DFT results

Fe3Pd5 (Pm) by GGA-PBEsol → calculated band gap 0.00 eV
vanadium rhenium selenide (VReSe4) (#187) by rev-vdW-DF2 → calculated density 7.714 g/cm^3, ⟨dNN⟩ 2.508 Å, unit cell dimension a 3.337 Å, lattice constant c 12.35 Å, mean distance between the vanadium site and the 6 closest atoms 2.489 Å
Au2Ga2Se3Te (P3m1) by LDA (remark: doubtful: it includes the strain energy of another functional's geometry) → formation energy from the elements -0.03 eV atom⁻¹
barium calcium ruthenium oxide (BaCaRuO4) (#107) by GGA-PBEsol → unit cell dimension a 3.858 Å, lattice constant c 12.77 Å, calculated density 5.984 g/cm^3, ⟨dNN⟩ 2.116 Å, minimum first-shell distance around Ru 1.932 Å, longest Ru–X distance (X = first-shell neighbor) 2.149 Å
hcp Au (P63/mmc) by GGA-PBE (remark: doubtful) → cell volume per atom 18.2 Å3/atom; vs expt.: volume = 17.77 Å³/atom (diffraction)
intermetallic Fe3Ni4Hg (#47), under biaxial strain of +0.8% in the (001) plane by GGA-PBE → magnetization M 1.29 μB/atom
Ag2CO3 (P21/m), +1.2% shear strain between [100] and [010] by GGA-PBE → ⟨dNN⟩ 1.604 Å, minimum first-shell distance around O 1.295 Å, longest O–X distance (X = first-shell neighbor) 1.313 Å
SnWS2Se2 (P-6m2) by rev-vdW-DF2 → electronic DOS in a window of about ±0.2 eV centered on the Fermi energy 0.338 states/eV per atom
W2Mo2S5Te3 (Cm), +0.75% biaxial strain in the (010) plane by PBE+D3(BJ) → longest Mo–X distance (X = first-shell neighbor) 2.732 Å, out-of-plane strain normal to (010) -0.182 %
BaSrRuO4 (I4mm), -3% biaxial strain in the (001) plane by GGA-PBEsol → cell volume per atom 13.5 Å3/atom
intermetallic Zr3Mo3Bi2 (#155), under biaxial strain of -2% in the (0001) plane by GGA-PBE → cell volume per atom 19.6 Å3/atom
ruthenium platinum nickel silicide (RuPtNiSi6) (#44) by MACE-MPA-0 (machine-learned potential) → incompressibility 154 GPa
cobalt niobium selenide (CoNbSe4) (#187), under biaxial strain of -1.5% in the (0001) plane by rev-vdW-DF2 → out-of-plane strain normal to (0001) 1.116 %
MgZnO2 (P3m1), at 2.5 GPa by PBE+D3 → calculated minimum vertical band gap 1.720 eV; vs expt.: MgZnO2 (alloy, P63mc): band gap = 4.5 eV (film)
C4 Hf3 N1 Zr2 (#8), under biaxial strain of -2% in the (100) plane by GGA-PBEsol → cell volume per atom 11.9 Å3/atom
sodium bismuth telluride (NaBiTe2) (#141) by PBEsol+D3(BJ) → calculated band gap 0.40 eV
SnO (Pmn21), -3% biaxial strain in the (010) plane, other dimensions held by HSE03 → calculated minimum vertical band gap 2.275 eV; vs expt.: unstrained SnO (P4/nmm): smallest direct gap = 2.5 eV
Bi3 S6 Sb1, two-dimensional crystal by HSE06 (remark: doubtful) → IP 6.47 eV
EuAu4Pb6 (I-42m) by PBE+U → magnetization M 0.65 μB/atom
ordered Sn0.125Si0.375Ge0.5 (#115), ε_[001] = +0.8%, uniaxial by GFN1-xTB (tight binding) (remark: doubtful: the gap is so narrow that the bands may be inverted) → conduction-band effective mass 0.24 m_0
indium telluride (In7Te10) (#155), under biaxial strain of +2.4% in the (11-20) plane by HSE06@PBE → calculated minimum vertical band gap 1.704 eV
tin tungsten oxide (SnWO5) (#25), under 8 GPa by GGA-PBEsol → cell volume per atom 13.4 Å3/atom
intermetallic WRu (#123) by r²SCAN → electronic DOS in a window of about ±0.4 eV centered on the Fermi energy 0.874 states/eV per atom, energy per atom referenced to the R-3m atomic arrangement -98.93 meV atom⁻¹
intermetallic Fe6CoPt (#123), under biaxial strain of +3% in the (001) plane by GGA-PBEsol → unit cell dimension a 4.166 Å, lattice constant c 5.547 Å, calculated density 10.16 g/cm^3, ⟨dNN⟩ 2.484 Å, minimum first-shell distance around Fe 2.466 Å, longest Fe–X distance (X = first-shell neighbor) 2.946 Å
magnesium cadmium zinc sulfide (MgCd2ZnS4) (#156), P3m1 ordering, 20% unlike pairs by GGA-PBE (remark: doubtful: it includes the strain energy of another functional's geometry) → relative energy taking the P3m1 atomic ordering with 40% unlike-species pairs as zero -0.526 meV atom⁻¹
tungsten bismuth iodide (WBiI) (#187) by rev-vdW-DF2 → calculated density 11.29 g/cm^3, ⟨dNN⟩ 2.867 Å, unit cell dimension a 3.390 Å, lattice constant c 15.36 Å, mean distance between the bismuth site and the 3 closest atoms 2.903 Å
As1 Mn3 Ni3 P2 (#174), under biaxial strain of +1.2% in the (0001) plane by rev-vdW-DF2 → magnetization M 0.75 μB/atom
C2 Hf1 Si1 (#156) by SCAN → calculated minimum vertical band gap 1.233 eV
scandium gallium oxide (ScGaO3) (#140) by r²SCAN+rVV10 → calculated band gap 2.96 eV
ZrTe2 (P-3m1) by PBE+D3(BJ) → product of resistivity and electron mean free path in the ab plane 22.04 10⁻¹⁶ Ω m², ρ0 × λ (∥ c) 63.16 10⁻¹⁶ Ω m²
indium gallium selenide (InGaSe3) (#148) by GGA-PBE → formation energy from the elements -0.42 eV atom⁻¹
ordered Sn0.5Ge0.5O2 (#13) by GGA-PBEsol → cell volume per atom 10.5 Å3/atom